First-principles data

At the DSH level, rhombohedral cesium rhodium sulfide CsRhS2 [R-3m] shows a theoretical smallest direct gap of 2.538 eV.

According to LDA (VWN), Ru4NiSi5 [C2/m] has a theoretical energy band gap of 0.0 eV.

According to DFT (PBEsol), trigonal In6P3AsSb2 [P3m1] has an E_form of -0.1 eV per atom.

According to AK13, triclinic C18H14O2Se2 [P-1] (remark: doubtful) has a m_h* (harmonic average over directions) of 2.501 m_e.

At the HSE03 level, tetragonal Ti-Mn-Ir-Ru compound TiMnIrRu [P4_2/mmc] shows a theoretical energy band gap of 0.0 eV.

According to DFT-LDA, monoclinic ZrTeS4 [P2/m] has a theoretical smallest direct gap of 1.019 eV.

At the DFT (PBEsol) level, LaLi2Au3 [P4/mmm] shows a length of lattice vector a of 3.328 Å, a cell length c of 9.862 Å, a theoretical density of 11.31 g/cc and a nearest-neighbor distance averaged over all atoms of 2.811 Å.

At the DFT (PBEsol) level, body-centered tetragonal In (+1% uniaxial strain along [001]) shows a volume per atom of 26 Å^3/atom. In the lab, unstrained In (I4/mmm) shows a volume of 25.49 Å³/atom (diffraction).

According to r2SCAN meta-GGA, SbB3N4 [Cm] has a theoretical density of 4.396 g/cc, a nearest-neighbor distance averaged over all atoms of 1.549 Å, a length of lattice vector a of 9.385 Å, a lattice parameter b of 2.635 Å, a cell length c of 7.000 Å and a β angle of the conventional unit cell of 113.4 degrees.

According to DFT (PBEsol), hexagonal hafnium gold cadmium carbide Hf4AuCdC2 [P-6m2] has a density of states N(E) averaged over approximately E_F ± 0.2 eV of 0.543 states/eV per atom.

According to DFT (PBEsol), Y2Re2CSi2 [C2/m] (at 6 GPa) has a volume per atom of 16 Å^3/atom.

According to DFT (PBEsol), NbWRu2Rh2 [Imm2] has a density of states N(E) averaged over approximately E_F ± 0.2 eV of 1.277 states/eV per atom.

At the DFT (PBEsol) level, orthorhombic silver mercury indium selenide AgHg2InSe4 [Ama2] shows an E_form of -0.3 eV per atom.

At the PET-OMAD-S (machine-learned potential) level, hexagonal magnesium zinc silicide Mg3Zn4Si2 [P-62m] shows a lowest zone-centre optic mode frequency (negative when imaginary) of 90.20 1/cm.

According to TPSS, tetragonal cesium potassium calcium arsenide CsKCa2As2 [P4mm] has a theoretical smallest direct gap of 1.666 eV.

According to PET-OMAD-S (machine-learned potential), tetragonal aluminum scandium indium nitride Al3Sc2In2N7 [I4/mmm] (-0.75% biaxial strain in the (001) plane) has an E(ε) − E(0) of 1.417 meV/atom and an average in-plane stress (tensile positive) of -2.936 GPa.

According to TPSS, tetragonal Ta-Mo-Ru-Co compound TaMoRu3Co3 [P-4m2] has a density of states N(E) averaged over approximately E_F ± 0.2 eV of 0.902 states/eV per atom.

At the rVV10 level, trigonal HfMoSe3Te [P3m1] shows a volume per atom of 25 Å^3/atom.

At the HSE06 hybrid DFT level, cubic magnesium zirconium nitride MgZr3N4 [Pm-3m] shows a density of states N(E) averaged over approximately E_F ± 0.2 eV of 0.136 states/eV per atom, a G_VRH of 175.9 GPa, a Young's modulus E in the Hill approximation of 428.3 GPa, an elastic modulus C11 of 491.6 GPa, an elastic modulus C12 of 133.1 GPa and an elastic modulus C44 of 173.7 GPa.

According to PET-MAD-S 1.6 (machine-learned potential), Ca3PdGa3Sn2 [P-62m] has an E_form of -0.6 eV per atom.

According to MVS, cubic cobalt oxide Co5O8 [F-43m] has a density of states N(E) averaged over approximately E_F ± 0.4 eV of 0.646 states/eV per atom, a spin polarization near the Fermi level of -75.03 % and a maximum site-projected spin moment of 2.949 μB.

At the r2SCAN meta-GGA level, rhombohedral Pb3Sn2SSe4 [R3m] (-3% biaxial strain in the (0001) plane) shows a lattice strain Δd/d_0 of the (0001) planes of 3.040 %.

According to SevenNet-l3i5 (machine-learned potential), cubic Tm-Cd compound TmCd3 [Pm-3m] has a bulk elastic modulus of 58 GPa.

At the AM05 level, cubic cesium potassium vanadium bromide Cs2KVBr6 [Fm-3m] (remark: doubtful: it includes the strain energy of another functional's geometry) shows an E_form of -1.6 eV per atom.